Calculated properties

crystal; space group; case; theory; remark; highest optical phonon frequency at Γ [1/cm]; experimental value
Ag-Cu-Sn compound AgCu2Sn; R3m; -; PET-MAD-S 1.6 (machine-learned potential); without LO-TO splitting; 179; -
TaNb3As2P2; Pmm2; -; DFT (PBEsol); without LO-TO splitting; 381; -
barium aluminum titanium oxide BaAl2TiO6; P4/mmm; -; MACE-MPA-0 (machine-learned potential); without LO-TO splitting; 895; -
magnesium titanium tin oxide Mg4TiSnO8; P2/m; -; DFT (PBEsol); without LO-TO splitting; 698; -
ordered Si0.5Ge0.5; R-3m; -1% (0001) biaxial strain; PET-MAD-S 1.6 (machine-learned potential); without LO-TO splitting; 471; Si0.5Ge0.5 (diamond-type random alloy, Fd-3m): highest zone-centre phonon 490 cm⁻¹ (film, 300 K, Raman scattering)
rock-salt LaP; Fm-3m; -; PET-OMAD-S (machine-learned potential); without LO-TO splitting; 146; -
NiSi2; Fm-3m; +2.4% uniaxial strain along [001]; DFT (PBEsol); without LO-TO splitting; 339; -
CdZnSSe; Pmm2; -; r2SCAN meta-GGA; without LO-TO splitting; 269; -